{"compound": "hexagonal HgAs₂", "space_group": "#194", "method": "optB86b-vdW", "E_form [eV/atom]": 0.04}
{"compound": "monoclinic LiNiO₂", "space_group": "#12", "method": "HSE", "E_form [eV/atom]": -1.52, "measured": "LiNiO2 (R-3m): formation enthalpy = -593.2 kJ/mol (powder, 298 K, high-temperature oxide melt drop solution calorimetry)"}
{"compound": "L12 Mg3In", "space_group": "Pm-3m", "method": "r²SCAN", "E_form [eV/atom]": -0.11}
{"compound": "BiV3O9", "space_group": "C2/m", "method": "r²SCAN+rVV10", "E_form [eV/atom]": -2.32}
{"compound": "trigonal Pb₂SiAs", "space_group": "#164", "method": "optB86b-vdW", "E_form [eV/atom]": 0.03}
{"compound": "trigonal AgBi₄Te₂", "space_group": "#156", "method": "r²SCAN+rVV10", "E_form [eV/atom]": -0.07}
{"compound": "hexagonal FeTaN₂", "space_group": "#194", "method": "r²SCAN", "E_form [eV/atom]": -0.69}
{"compound": "monoclinic Zn₂Pt₂SnO₈", "space_group": "#12", "method": "r²SCAN", "E_form [eV/atom]": -1.16}
{"compound": "triclinic Cs₂TlGe₃F₉", "space_group": "#1", "method": "r²SCAN", "E_form [eV/atom]": -2.46}
{"compound": "rhombohedral TlCu₃In₆GeSe₁₃", "space_group": "#146", "method": "r²SCAN+rVV10", "E_form [eV/atom]": -0.53}
{"compound": "monoclinic TlNbS₃", "space_group": "#14", "method": "r²SCAN+rVV10", "E_form [eV/atom]": -0.92}
{"compound": "Au2Be3", "space_group": "Cmcm", "method": "r²SCAN", "E_form [eV/atom]": -0.09}
{"compound": "rhombohedral TiSe₂", "space_group": "#166", "method": "r²SCAN+D4", "E_form [eV/atom]": -1.28}
{"compound": "trigonal LaGeSbO₆", "space_group": "#149", "method": "r²SCAN", "E_form [eV/atom]": -2.36}
{"compound": "hexagonal CaMgSn₃O₈", "space_group": "#186", "method": "HSE", "E_form [eV/atom]": -2.03}
{"compound": "tetragonal ZrNb₂C₃", "space_group": "#129", "method": "r²SCAN", "E_form [eV/atom]": -0.74}
{"compound": "hexagonal ordered W₀.₂₅Mo₀.₇₅S₂", "space_group": "#194", "method": "HSE06+D3", "E_form [eV/atom]": -0.95}
{"compound": "monoclinic ordered CdSb₀.₅As₀.₅", "space_group": "#14", "method": "r²SCAN+rVV10", "E_form [eV/atom]": -0.10}
{"compound": "orthorhombic AgCrVO₃F₃", "space_group": "#19", "method": "r²SCAN+U", "E_form [eV/atom]": -2.29}
{"compound": "Ca3Al2TiSi3O13F2", "space_group": "P-1", "method": "HSE", "E_form [eV/atom]": -3.24}
{"compound": "monoclinic V₂W₃O₁₄", "space_group": "#13", "method": "r²SCAN+U", "E_form [eV/atom]": -2.20}
{"compound": "monoclinic BeSiSe₃", "space_group": "#8", "system": "spin-paired calculation", "method": "r²SCAN+rVV10", "E_form [eV/atom]": -0.55}
{"compound": "rhombohedral InSnAsSe", "space_group": "#160", "method": "HSE", "E_form [eV/atom]": -0.34}
{"compound": "cubic La₃Au₃Sb₄", "space_group": "#220", "method": "r²SCAN", "E_form [eV/atom]": -1.09}